{"compound": "PbGeSi₂O₈", "space_group": "Immm", "method": "HSE06+BSE", "n(589 nm) with excitonic effects": 2.045}
{"compound": "Tl2H2I3Br", "space_group": "Fmm2", "method": "HSE06+BSE", "n(589 nm) with excitonic effects": 2.635}
{"compound": "ZrBaSb₂O₈", "space_group": "P3̄m1", "system": "in the BaZrP₂O₈ lattice", "method": "HSE06+BSE", "n(589 nm) with excitonic effects": 2.008}
{"compound": "argutite (GeO₂)", "system": "+2% strain along [001], no Poisson relaxation", "method": "G0W0+BSE", "n(589 nm) with excitonic effects": 1.965, "experimental value": "unstrained GeO2 (tetragonal, rutile, P42/mnm): refractive index = 2.05"}
{"compound": "MgO", "space_group": "Fm3̄m", "system": "shear strain of +4.5% between the [001] and [110] directions", "method": "HSE06+BSE", "n(589 nm) with excitonic effects": 1.853, "experimental value": "unstrained MgO (Fm-3m): refractive index = 1.7 (infrared material)"}
{"compound": "ScPO₄", "space_group": "Cmmm", "method": "HSE06+BSE", "n(589 nm) with excitonic effects": 2.036}
{"compound": "Mg₂CaPAs", "space_group": "P3m1", "method": "G0W0+BSE", "n(589 nm) with excitonic effects": 3.059}
{"compound": "ZrSr₆O₈", "space_group": "Fm3̄m", "system": "uniaxial [111] strain of +4.5%", "method": "HSE06+BSE", "n(589 nm) with excitonic effects": 1.975}
{"compound": "ordered Mg₀.₇₅Zn₀.₂₅O", "space_group": "C2/m", "system": "-1.6% (010) biaxial strain", "method": "HSE06+BSE", "n(589 nm) with excitonic effects": 1.892}
{"compound": "chalcopyrite InLiS₂", "method": "G0W0+BSE", "n(589 nm) with excitonic effects": 2.331, "experimental value": "InLiS2 (Pna21): refractive index = 2.0703 (single crystal, at 10000 nm, greatest principal value, as-grown)"}
{"compound": "Ba3B2Sn3O12", "space_group": "P-62m", "system": "on the lattice of Ba3B2Ti3O12", "method": "HSE06+BSE", "n(589 nm) with excitonic effects": 1.889}
{"compound": "monoclinic HfO₂", "system": "shear strain of +2.25% between the [001] and [010] directions", "method": "G0W0+BSE", "n(589 nm) with excitonic effects": 2.203, "experimental value": "HfO2 (monoclinic, P21/c): refractive index = 2.01 (film, at 550 nm, spectroscopic ellipsometry)"}